{"compound": "In2Al3P5", "space_group": "No. 119", "method": "DFT (r2SCAN)", "remark": "doubtful", "CBM effective mass [m_e]": 0.34}
{"compound": "SrNb2O6", "space_group": "No. 12", "method": "SOGGA", "formation energy per atom [eV/atom]": -2.89}
{"compound": "InAlO3", "space_group": "No. 221", "system": "at the lattice parameters of LaAlO3", "method": "hybrid DFT (HSE06)", "calculated electronic band gap [eV]": 0.00}
{"compound": "Ti2ZnAl", "space_group": "No. 139", "method": "DFT (r2SCAN)", "electron-phonon resistivity at 300 K [μΩ·cm]": 24.4}
{"compound": "Al2SeS", "space_group": "No. 31", "method": "r2SCAN+D3(BJ)", "remark": "doubtful", "CBM effective mass [m_e]": 1.12}
{"compound": "ZrV2C", "space_group": "No. 63", "system": "at the lattice parameters of NbV2C", "method": "hybrid DFT (HSE06)", "D(E) averaged from about 0.2 eV below to about 0.2 eV above EF [states/eV per atom]": 0.473}
{"compound": "MgBe2ZnS4", "space_group": "P-42m", "method": "SOGGA", "lowest zone-center optical phonon frequency (negative if imaginary) [1/cm]": 108.0}
{"compound": "HfScIn", "space_group": "P4/nmm", "method": "hybrid DFT (HSE06)", "D(E) averaged from about 0.2 eV below to about 0.2 eV above EF [states/eV per atom]": 0.656}
{"compound": "CaLa2O4", "space_group": "No. 227", "method": "SevenNet-l3i5+D3(BJ) (machine-learned potential)", "remark": "without LO-TO splitting", "maximum zone-center phonon frequency (no LO-TO splitting) [1/cm]": 495}
{"compound": "CdZn3S4", "space_group": "No. 38", "system": "(001) in-plane biaxial strain of +0.8%", "method": "PET-MAD-S 1.6 (machine-learned potential)", "volume [Å³ per atom]": 21.1}
{"compound": "K2PtS2", "space_group": "No. 71", "system": "(010) in-plane biaxial strain of +3%", "method": "DFT (r2SCAN)", "volume [Å³ per atom]": 25.1, "lab value": "unstrained K2PtS2 (Immm): volume = 23.82 Å³/atom (diffraction)"}
{"compound": "Sc3CuO6", "space_group": "No. 2", "system": "(010) in-plane biaxial strain of +3%", "method": "LDA (VWN)", "calculated minimum direct band gap [eV]": 0.717}
{"compound": "Nb3Cu2", "space_group": "No. 139", "method": "SevenNet-l3i5 (machine-learned potential)", "lowest zone-center optical phonon frequency (negative if imaginary) [1/cm]": 90.53}
{"compound": "Fe3Al2Pb", "space_group": "No. 187", "method": "hybrid DFT (HSE06)", "D(E) averaged from about 0.2 eV below to about 0.2 eV above EF [states/eV per atom]": 0.269, "spin polarisation of the electronic states near the Fermi level [%]": -17.66, "maximum site-projected spin moment [Bohr magnetons]": 2.815}
{"compound": "Cd5S4Se", "space_group": "No. 160", "system": "P = 4 GPa", "method": "DFT (r2SCAN)", "lowest zone-center optical phonon frequency (negative if imaginary) [1/cm]": 21.36}
{"compound": "Rb2Cs2HgP2", "space_group": "No. 166", "method": "BLYP", "formation energy per atom [eV/atom]": -0.56}
{"compound": "Ba2SrCu3O6", "space_group": "No. 12", "method": "DFT (r2SCAN)", "shortest O–neighbor distance in the first coordination shell [angstrom]": 1.969, "longest O–neighbour distance in the first coordination sphere [angstrom]": 1.978}
{"compound": "Al3PSb2", "space_group": "No. 156", "method": "DFT (PBEsol)", "formation energy per atom [eV/atom]": -0.20}
{"compound": "BaW2Se6", "space_group": "No. 12", "method": "DFT (PBEsol)", "GH [GPa]": 14.75, "Young's modulus (Voigt–Reuss–Hill average) [GPa]": 39.38, "ν (Hill average)": 0.335, "longitudinal acoustic velocity (polycrystalline average) [km s⁻¹]": 3.009, "speed of sound (shear waves, polycrystal) [km s⁻¹]": 1.499}
{"compound": "B4P2AsSb", "space_group": "No. 115", "method": "HISS", "remark": "without LO-TO splitting", "maximum zone-center phonon frequency (no LO-TO splitting) [1/cm]": 798}
{"compound": "Ti6PdSb2", "space_group": "No. 189", "method": "DFT (PBEsol)", "formation energy per atom [eV/atom]": -0.48}
{"compound": "CuAgS2C2O6F6", "space_group": "R3", "method": "HSE06+D3(BJ)", "highest zone-center phonon frequency of the computed cell [1/cm]": 1238}
{"compound": "MgCdZn4O6", "space_group": "No. 156", "method": "hybrid DFT (HSE06)", "calculated minimum direct band gap [eV]": 1.805}
{"compound": "In3BAsSb3", "space_group": "No. 160", "method": "DFT (PBEsol)", "lowest zone-center optical phonon frequency (negative if imaginary) [1/cm]": 29.08}